Calculated properties

## Bi4 S1 Se1 (P-3m1), point defect Te_Se, site fraction 1/6
r2SCAN meta-GGA results
electronic DOS in a window of about ±0.4 eV centered on the Fermi energy: 0.458 states/eV per atom

## Al1 Ba2 Ga12 In3 Sr2 (I4mm)
PET-OMat-S (machine-learned potential) results
enthalpy of formation: -0.38 eV atom⁻¹

## Ga2 Hf1 Mg1 O6 (R3), point defect Li_Mg, site fraction 1/4
DFT (PBEsol) results
total magnetic moment per cell: 0.999 Bohr magnetons
maximum spin magnetic moment on a single atom: 0.106 Bohr magnetons

## PdGa (P213)
r2SCAN meta-GGA results
enthalpy of formation: -0.66 eV atom⁻¹
measured: formation enthalpy = -143 kJ/mol (give or take 0.024, by high-temperature direct synthesis calorimetry)

## Mn1 Na2 O4 Sn1 (P2/m), neutral point defect V_Mn, vs. pure elements, 32 atoms/cell
N12 results
remark: doubtful: it includes the strain energy of another functional's geometry
ΔE_f: -0.26 eV

## scheelite-type barium molybdate, point defect Ga_Mo, Ga doping level: 25%
r²SCAN0 results
calculated width of the largest electronic gap close to E_F: 2.411 eV
calculated electronic gap between occupied and empty levels: 1.505 eV
total magnetic moment per cell: 3 Bohr magnetons
maximum spin magnetic moment on a single atom: 0.803 Bohr magnetons
measured: undoped BaMoO4 (scheelite, I41/a): optical gap = 4.3 eV (powder, solid-state synthesis at 900 C, crystallite size 154 nm, UV-Vis absorption)

## Zn2BiVO6 (P-1), P substituting for O (site 1 of 6), 1 in 24
DFT (PBEsol) results
total magnetic moment per cell: 1 Bohr magnetons
maximum spin magnetic moment on a single atom: 0.328 Bohr magnetons

## Cu3 S2 Sb1 Te2 (P1)
DFT (PBEsol) results
calculated energy gap: 0.00 eV